DFT results

Li3Ga [#225] (under biaxial strain of -3.6% in the (110) plane) was studied in r²SCAN (remark: without LO-TO splitting), where its top zone-centre optical mode equals 438 cm-1.

Within HSE06, rhombohedral Al4C3 [R-3m] (+0.75% biaxial strain in the (11-20) plane) is found to have a calculated smallest direct gap of 2.888 eV.

NbVRe2 [#225] was studied in HSE06, where its volume equals 14.9 Å³ per atom.

Within r²SCAN+D3(BJ), HfZrSe2Te2 [C2/m] (-2.4% biaxial strain in the (100) plane) is found to have an average DOS within approximately ±0.2 eV of the Fermi level of 0.140 states/eV per atom, an elastic strain energy of 11.49 meV/atom and a half-trace of the in-plane stress tensor (compression negative) of -2.708 GPa.

WRuPtPd [#47] was studied in TM, where its average DOS within approximately ±0.2 eV of the Fermi level equals 0.884 states/eV per atom and its average Fermi velocity equals 3.170 10⁵ m/s.

Nb7Au [#123] was studied in SG4 (remark: doubtful: the average over energy may be far from the value at the Fermi level itself, and can even change the other way), where its average DOS within approximately ±0.2 eV of the Fermi level equals 0.878 states/eV per atom.

Mg6ZnO7 [#139] was studied in r²SCAN, where its lattice parameter a equals 2.976 angstrom, its c lattice constant equals 29.46 angstrom, its calculated density equals 4.115 g/cm3 and its mean distance to the closest neighbouring atom equals 2.095 angstrom.

wurtzite BP (uniaxial [0001] strain of -3.6%) was studied in r²SCAN+D3(BJ), where its elastic strain energy equals 24.46 meV/atom and its uniaxial normal stress (compression negative) equals -19.48 GPa.

Within r²SCAN, GdPd2In [Fm-3m] (+1% biaxial strain in the (001) plane) (remark: without LO-TO splitting) is found to have a top zone-centre optical mode of 140 cm-1.

Al2S3 [C2/m] was studied in PET-OMat-S (machine-learned potential), where its volume equals 18.3 Å³ per atom.

Within PBEsol, KMgPCl6 [P312] (remark: doubtful: two programs disagree under PBEsol) is found to have a static dielectric constant ε_0 of 17.1.

Within PBEsol, wurtzite ZnTe [#186] (+3.38% [1-100]/[11-20] shear strain) (remark: without LO-TO splitting) is found to have a top zone-centre optical mode of 185 cm-1. Experiment gives unstrained ZnTe (F-43m) a highest zone-centre phonon of 176.8 cm⁻¹ (inelastic neutron scattering at room temperature).